Calculated properties

NbHfO4 [Pc, monoclinic] / DFT-PBE / N(E) within ~0.4 eV of E_F 0.405 states/eV per atom
CuCoTi [Imma, orthorhombic] / PET-OMat-S (machine-learned potential) / bulk modulus B 156 GPa
SnSi4C5 [R3m], +2.4% biaxial strain in the (11-20) plane / DFT-PBEsol / direction-averaged hole mass m_h (harmonic mean) 0.571 m0 / strain-induced change in total energy 19.05 meV per atom / average of the two in-plane principal stresses (tension taken as positive) 10.86 GPa
21R-SiC, +1.6% biaxial strain in the (0001) plane, other dimensions held / PBEsol+D3(BJ) / theoretical direct band gap 2.812 eV [measured: unstrained SiC (cubic, F-43m): smallest direct gap = 6.0 eV (300 K)]
MgZnO2 [R3m], +2.4% biaxial strain in the (0001) plane / DFT-PBEsol / ε_s 8.3
demicheleite-(Cl) (BiSCl) [Pnma], -4.5% uniaxial strain along [010] / PBE+D3(BJ) / cell length a 7.824 Å / length of lattice vector b 3.808 Å / lattice constant c 9.999 Å / D_calc 6.165 g/cm^3 / average distance from each atom to its closest neighbor 2.742 Å / shortest Bi–neighbor distance in the first coordination shell 2.650 Å [measured: BiSCl (Pnma): a = 7.75, b = 3.994, c = 9.976 Å (powder X-ray diffraction, on the paper's own axes); unstrained BiSCl (Pnma): density = 6.04 g/cm³ (298 K, X-ray)]
La2MoFeSi2 [P-4m2] / SevenNet-0 (machine-learned potential) / bulk modulus B 67 GPa
TaWSeTe3 [P3m1, trigonal] / DFT-PBE / N(E) within ~0.2 eV of E_F 0.520 states/eV per atom
Ge2Ga2S5 [P-3m1, trigonal] / PET-OMat-S (machine-learned potential) (remark: doubtful: it includes the strain energy of another functional's geometry) / formation energy per atom -0.37 eV/atom
ordered CdS0.5Se0.5 [R-3m, rhombohedral] / rev-vdW-DF2 / V/N 22.3 Å^3/atom
ordered GaTe0.5S0.5 [Fmmm, orthorhombic], at 4 GPa / DFT-PBEsol / V/N 21.2 Å^3/atom
AgNi [P-6m2, hexagonal] / LDA (VWN) / Fermi-surface average of v_F 3.045 10⁵ m/s / maximum spin magnetic moment on a single atom 0.200 Bohr magnetons
V2Cs4S5 [Cm, monoclinic], -2.4% biaxial strain in the (010) plane / DFT-PBE / maximum spin magnetic moment on a single atom 2.063 Bohr magnetons
CdO [Fm-3m] / optB88-vdW / longitudinal sound speed in the polycrystalline material 4.977 km/s / transverse elastic wave velocity in the polycrystal 2.466 km/s / Debye temperature Θ_D from the average sound velocity 344.9 K [measured: Debye temperature = 415 K (cubic)]
NiPdPt2Si4 [Pm, monoclinic], at 12 GPa / DFT (LDA) / N(E) within ~0.2 eV of E_F 0.243 states/eV per atom
NiPd [P-6m2, hexagonal], +0.75% biaxial strain in the (10-10) plane / MEAM (force field) / strain-induced change in total energy 1.306 meV per atom / average of the two in-plane principal stresses (tension taken as positive) 2.084 GPa
TiSnF8, sheet, +1% biaxial strain in its plane / HSEsol / theoretical direct band gap 6.030 eV
ordered WS0.75Se1.25 [P3m1, trigonal], +0.75% uniaxial strain along [0001] / rev-vdW-DF2 / direction-averaged hole mass m_h (harmonic mean) 0.904 m0 / strain-induced change in total energy 0.100 meV per atom / uniaxial tensile stress (negative in compression) 0.351 GPa
IrMnCaP2 [I-4m2, tetragonal] / AM05 / N(E) within ~0.2 eV of E_F 0.461 states/eV per atom
Al5GaInAs7 [Cm, monoclinic], +1% uniaxial strain along [010] / GFN1-xTB (tight binding) / strain-induced change in total energy 0.445 meV per atom / uniaxial tensile stress (negative in compression) 0.615 GPa
Hg2Sr2CTe [P-6, hexagonal], on the lattice of Ca2Hg2CTe / DFT-PBE / average distance from each atom to its closest neighbor 2.835 Å / Sr-site bond length averaged over the 10 nearest neighbours 3.274 Å
β-cristobalite SiO2 [I-42d] / revPBE+D3(BJ) / theoretical E_g 6.78 eV [measured: SiO2 (amorphous, fused silica): band gap = 9.0 eV (298 K)]
BeFe5O8 [F-43m] / PBE+U / magnetization M 1.00 μB/atom
Zr2Rh4AlPb [R-3m] / DFT-PBEsol / V/N 16.5 Å^3/atom
W6Cr6B [Fd-3m] / DFT-PBE / maximum spin magnetic moment on a single atom 0.000 Bohr magnetons
ordered Ge0.25Si0.75C [P3m1, trigonal] / GLLB-SC / electron band mass 0.37 m0
HfTi3Si4 [Pmmm] / rVV10 / N(E) within ~0.2 eV of E_F 0.527 states/eV per atom
CoNiTaSi [P4mm] / PET-OMat-S (machine-learned potential) / V/N 12.8 Å^3/atom
SnSTe [P3m1, trigonal], at 6 GPa / DFT (LDA) / N(E) within ~0.4 eV of E_F 0.413 states/eV per atom
MnAu [Pm-3m, cubic], on the lattice of NiMn / WC / magnetization M 1.66 μB/atom
cubic Laves phase Ni2Hf / DFT-PBEsol / DOS at E_F 0.633 states/eV per atom
alpha-AlPO4 / DFT-PBEsol / electron band mass 0.50 m0